{"compound": "trigonal CuSrO6I", "space_group": "P-31m, no. 162", "method": "MACE-MPA-0 (machine-learned potential)", "volume [Å3/atom]": 15.4}
{"compound": "orthorhombic C2H2N2S2", "space_group": "Pbca, no. 61", "system": "1.5 GPa", "method": "HSE06+D3(BJ)", "volume [Å3/atom]": 12.8, "observed": "C2H2N2S2 (Pbca) at ambient pressure: volume 14.53 Å³/atom (296 K, diffraction)"}